{"formula": "In4GaSb3As2", "sg": "Imm2", "xc": "r²SCANh", "theoretical direct band gap [eV]": 0.422}
{"formula": "InS", "sg": "C2/m", "case": "+3% biaxial strain in the (010) plane, other dimensions held", "xc": "PBE+D3(BJ)", "theoretical direct band gap [eV]": 1.113, "experiment": "unstrained InS (Pnnm): smallest direct gap 2.44 eV (single crystal, 300 K, optical measurements)"}
{"formula": "GeSi11", "sg": "Pmm2", "case": "+2% uniaxial strain along [010]", "xc": "GW (G0W0@PBE)", "theoretical direct band gap [eV]": 0.855}
{"formula": "2H-WSe2", "sg": "P6_3/mmc", "case": "-1% (0001) biaxial strain", "xc": "PBE0", "theoretical direct band gap [eV]": 3.058, "experiment": "unstrained WSe2 (2H, P63/mmc): smallest direct gap 1.73 eV"}
{"formula": "Ge1 O8 Si2 Sn1", "sg": "Imm2", "xc": "DFT (PBEsol)", "theoretical direct band gap [eV]": 2.573}
{"formula": "Ag1 Br2 Cu1", "sg": "P-4m2", "xc": "HSE06 hybrid DFT", "theoretical direct band gap [eV]": 2.188}
{"formula": "Al1 B1 N2", "sg": "Pmm2", "xc": "GW (G0W0@PBEsol)", "theoretical direct band gap [eV]": 4.298}
{"formula": "Cd2AsCl", "sg": "P3m1", "case": "+2.4% biaxial strain in the (0001) plane", "xc": "B3PW91", "remark": "doubtful: the run may have ended in a false, metastable or unconverged electronic or spin state", "theoretical direct band gap [eV]": 0.532}
{"formula": "Li3 P1 S4", "sg": "I-42m", "case": "+0.75% (110) biaxial strain", "xc": "GLLB-SC", "theoretical direct band gap [eV]": 4.896}
{"formula": "cristobalite-type BAsO4", "xc": "GW (G0W0@PBEsol)", "theoretical direct band gap [eV]": 7.790}
{"formula": "cubic BaZrO3", "sg": "Pm-3m", "xc": "HSE06@PBE", "theoretical direct band gap [eV]": 5.303, "experiment": "smallest direct gap 4.86 eV (cubic perovskite, UV-visible transmittance)"}
{"formula": "SrCN2", "sg": "R-3m", "case": "on the lattice of CaCN2", "xc": "GW (G0W0@PBE)", "theoretical direct band gap [eV]": 6.308}